Calculated properties

formula, symmetry, case, functional, result, expt.
Mo₃SSe₃Te₂, -, ultrathin sheet, DFT-PBEsol, unit-cell edge length a 3.324 Å; b lattice parameter 17.19 Å; height difference Δz between the highest and lowest atoms 3.691 Å, -
InAlSb2, R3m, -, DFT-PBEsol, unit-cell edge length a 4.482 Å; unit cell dimension c 21.95 Å, -
GaIn₂S₄, "P3m1, No. 156", -, PBE+D3(BJ), unit-cell edge length a 3.921 Å; unit cell dimension c 12.56 Å; density 4.246 g/cm3; mean nearest-neighbour distance 2.456 Å; average layer-to-layer distance 12.56 Å, -
β-AlNi, -, -, DFT-PBE, unit-cell edge length a 2.893 Å; density 5.877 g/cm3; mean nearest-neighbour distance 2.505 Å; mean bond length at the Ni site for 8-fold coordination 2.505 Å, "a = 2.887 Å (B2 (CsCl type), stoichiometric), density = 5.86 g/cm³"
TiSiO₄, "P321, No. 150", -, DFT-PBEsol, unit-cell edge length a 5.273 Å; unit cell dimension c 9.305 Å, -
zinc-blende CdTe, F-43m, -, DFT-PBE, unit-cell edge length a 6.594 Å, "a = 6.481 Å (zincblende, 298 K)"
ordered Ge₀.₃₇₅Si₀.₆₂₅, "Amm2, No. 38", -, DFT (r2SCAN), unit-cell edge length a 3.905 Å; b lattice parameter 7.804 Å; unit cell dimension c 11.02 Å, -
ordered Si₀.₅Ge₀.₅, "Imm2, No. 44", -, DFT (r2SCAN), unit-cell edge length a 3.919 Å; b lattice parameter 6.779 Å; unit cell dimension c 6.786 Å; density 3.711 g/cm3; mean nearest-neighbour distance 2.379 Å; d_min (non-H atoms only) 2.370 Å, -
Rb₂Se₃, "Cmc2₁, No. 36", -, DFT-PBEsol, unit-cell edge length a 7.599 Å; b lattice parameter 10.98 Å; unit cell dimension c 7.718 Å; density 4.206 g/cm3; mean nearest-neighbour distance 2.804 Å; mean bond length at the Rb site for 7-fold coordination 3.483 Å, "a = 7.856, b = 10.858, c = 7.977 Å (diffraction, on the paper's own axes)"
NbOSe, "P6₃mc, No. 186", -, PBE+D3(BJ), unit-cell edge length a 3.190 Å; unit cell dimension c 11.24 Å; density 6.300 g/cm3; mean nearest-neighbour distance 2.260 Å; average layer-to-layer distance 5.620 Å, -
MgZnO2, P-4m2, "Fe substituting for Zn, 1 in 8", DFT-PBE, unit-cell edge length a 3.298 Å; unit cell dimension c 4.520 Å; average distance from the impurity site to the 4 nearest atoms 1.999 Å; relative variation of the volume per atom 0.187 %, -
Bi₂Te₂Se, "P2/m, No. 10", -, PBE+D3(BJ), unit-cell edge length a 7.435 Å; b lattice parameter 4.301 Å; unit cell dimension c 10.20 Å; density 7.866 g/cm3; mean nearest-neighbour distance 2.984 Å; interaxial angle β in the conventional cell 103.2 degrees, "Bi2Te2Se (kawazulite, R-3m): density = 8.08 g/cm³ (calculated from X-ray cell)"
InGa₂P₃, "P3m1, No. 156", "Si_{Ga} (site 1 of 2), substitution level 1/8", DFT (r2SCAN), unit-cell edge length a 3.974 Å; unit cell dimension c 9.646 Å; average distance from the impurity site to the 4 nearest atoms 2.312 Å; relative variation of the volume per atom 0.021 %, -
MgPb₂SeTe₂, "P3m1, No. 156", "Ag_{Pb} (next to 6 Te), substitution level 1/8", DFT-PBEsol, unit-cell edge length a 4.276 Å; unit cell dimension c 10.70 Å; average distance from the impurity site to the 6 nearest atoms 3.018 Å; relative variation of the volume per atom -2.892 %, -
ordered PtSSe₀.₅Te₀.₅, "Pm, No. 6", "Br_{Te}, substitution level 1/4", PBE+D3(BJ), unit-cell edge length a 4.989 Å; b lattice parameter 3.702 Å; unit cell dimension c 6.465 Å; average distance from the impurity site to the 3 nearest atoms 2.673 Å; relative variation of the volume per atom 0.157 %, -
Sn₂AgLi₂, -, "thin (001)-oriented layer, around 10 Å in thickness, indices relative to the ordered structure's axes", DFT-PBEsol, unit-cell edge length a 4.551 Å; b lattice parameter 4.551 Å; mean nearest-neighbour distance 2.725 Å; height difference Δz between the highest and lowest atoms 8.132 Å, -
AgTi₂, "I4/mmm, No. 139", "In_{Ag}, substitution level 1/9", DFT-PBEsol, unit-cell edge length a 2.858 Å; unit cell dimension c 12.26 Å; average distance from the impurity site to the 12 nearest atoms 2.918 Å; relative variation of the volume per atom 0.919 %, -
ordered Cd₀.₅Zn₀.₅S, "P3m1, No. 156", -, DFT-PBEsol, unit-cell edge length a 3.938 Å; unit cell dimension c 6.531 Å; density 4.580 g/cm3; mean nearest-neighbour distance 2.373 Å; shortest interatomic distance 2.315 Å, -
GeIn₂Te₄, "R3m, No. 160", "Br_{Te} (next to 3 Ge and 3 In), 25% Br substitution", r2SCAN+rVV10, unit-cell edge length a 4.198 Å; unit cell dimension c 42.45 Å; average distance from the impurity site to the 6 nearest atoms 3.241 Å; relative variation of the volume per atom 3.134 %, -
LiHS, "Pmc2₁, No. 26", -, DFT (r2SCAN), unit-cell edge length a 6.089 Å; b lattice parameter 3.919 Å; unit cell dimension c 7.835 Å, "a = 6.149, b = 3.938, c = 7.834 Å (diffraction, on the paper's own axes)"
IrCoSi4, R-3m, -, DFT-PBEsol, unit-cell edge length a 3.853 Å; unit cell dimension c 19.39 Å, -
Ag₄Mg₃Li, "Im3̄m, No. 229", -, DFT-PBE, unit-cell edge length a 6.609 Å, -
MnZrO3, R3c, "Ga substituting for Mn, 1 in 8", DFT-PBE, unit-cell edge length a 5.395 Å; unit cell dimension c 14.58 Å; average distance from the impurity site to the 6 nearest atoms 2.077 Å; relative variation of the volume per atom -0.464 %, -
PdPtGeSi, "Pmn2₁, No. 31", -, DFT-PBE, unit-cell edge length a 3.610 Å; b lattice parameter 5.742 Å; unit cell dimension c 6.155 Å; density 10.47 g/cm3; mean nearest-neighbour distance 2.492 Å; shortest interatomic distance 2.440 Å, -